compound & space group & system & functional & remark & result & lab value \\
\hline
Si₂CGe & P3m1 & - & GGA-PBEsol & - & near-Fermi-level density of states (DOS, window half-width ≈ 0.2 eV) 0.243 states/eV per atom & - \\
Ni₂MnCo₃Fe₂ & Pmmm & - & GGA-PBEsol & - & calculated bandgap energy 0.00 eV & - \\
GeSi₇C₈ & P3m1 & - & GGA-PBE & - & cell volume per atom 10.8 Å³/atom & - \\
InHf₃N₄ & Pm-3m & - & PET-OMat-S (machine-learned potential) & - & cell volume per atom 12.1 Å³/atom & - \\
Zn₂SrP₂ & P-3m1 & - & GGA-PBE & - & calculated direct band gap 0.844 eV & smallest direct gap = 1.89 eV (powder, diffuse reflectance) \\
Sn₄SSeTe₂ & P2/m & - & GGA-PBE & - & average distance from the Sn site to its 6 nearest neighbors 3.092 Å & - \\
BiSb (bismuth antimonide) & P6₃mc & - & GGA-PBEsol & - & formation energy from the elements 0.16 eV atom⁻¹ & - \\
AlInO₃ & P6₃/mmc & +1% uniaxial strain along [0001] & PET-OMat-S (machine-learned potential) & - & lowest optical phonon frequency at Γ (imaginary shown as negative) 90.04 cm^-1 & - \\
MoSi₇C₈ & R3m & - & r²SCAN & - & lattice parameter a 3.087 Å; unit cell dimension c 61.93 Å; mass density 3.787 g/cm³; average distance from each atom to its closest neighbor 1.894 Å; minimum distance from Mo to its nearest neighbors 2.009 Å; longest center-to-vertex distance in the Mo coordination polyhedron 2.113 Å & - \\
AlYScN₃ & P3m1 & - & GGA-PBEsol & - & calculated bandgap energy 2.10 eV & - \\
Al₄TeSe₂S & P3m1 & on the lattice of Ga4TeSe2S & r²SCAN & - & direction-averaged hole mass mh (harmonic mean) 0.349 m_0 & - \\
InNdBa₂ & Fm-3m & - & GGA-PBE & - & formation energy from the elements 0.09 eV atom⁻¹ & - \\
BN (boron nitride) & Fmm2 & -3% uniaxial strain along [010] & GFN1-xTB (tight binding) & - & strain energy 0.323 meV/atom; uniaxial normal stress (compression negative) -0.400 GPa & - \\
Li3SrInTe4 & P-43m & - & GGA-PBE & - & formation energy from the elements -0.76 eV atom⁻¹ & - \\
MoW₃S₈ & Imm2 & -3% uniaxial strain along [100] & PET-MAD-S 1.6+D3(BJ) (machine-learned potential) & - & cell volume per atom 17.6 Å³/atom & - \\
NiMnP & Pnma & - & PET-OMat-S (machine-learned potential) & - & formation energy from the elements -0.58 eV atom⁻¹ & - \\
Ag7Cd & Cmmm & +2% biaxial strain in the (010) plane & GGA-PBEsol & doubtful & strain energy 4.277 meV/atom & - \\
HfTi₃CN₃ & Amm2 & +0.75% biaxial strain in the (100) plane & GGA-PBE & - & near-Fermi-level density of states (DOS, window half-width ≈ 0.2 eV) 0.380 states/eV per atom; strain energy 1.851 meV/atom; mean biaxial stress (tension positive) 3.945 GPa & - \\
GeSi₂ & I-4m2 & - & LDA & - & formation energy from the elements 0.02 eV atom⁻¹ & - \\
SnSiO4 & P2 & - & GGA-PBEsol & - & mass density 3.942 g/cm³; average distance from each atom to its closest neighbor 1.720 Å; lattice parameter a 5.754 Å; lattice constant b 4.988 Å; unit cell dimension c 9.283 Å; cell angle beta (conventional cell) 91.56 degrees & - \\
Cs3Bi2 & C2/c & +0.5% uniaxial strain along [100] & GGA-PBEsol & - & cell volume per atom 49.7 Å³/atom & unstrained Cs3Bi2 (C2/c): volume = 50.91 Å³/atom (293 K, diffraction) \\
hexagonal hafnium diboride & - & -1.6% uniaxial strain along [0001] & MACE-MPA-0 (machine-learned potential) & - & lowest optical phonon frequency at Γ (imaginary shown as negative) 377.5 cm^-1 & - \\
Al₄PAs₃ & Amm2 & - & GFN1-xTB (tight binding) & - & VRH shear modulus G 30.39 GPa; VRH Young's modulus 79.45 GPa; νH 0.307; empirically estimated Vickers hardness 4.590 GPa; polycrystalline longitudinal sound velocity 5.580 km s⁻¹; polycrystalline shear wave velocity 2.945 km s⁻¹ & - \\
Zr₂LaNaO₆ & Amm2 & - & GGA-PBE & doubtful: the cell isn't fully relaxed & formation energy from the elements -3.15 eV atom⁻¹ & - \\